Na3La9O3(BO3)8 (P-62m): calculated and measured properties

Volume. Calculations give 12.69 Å³/atom with DFT-r2SCAN. Measurements give 12.73 Å³/atom (diffraction).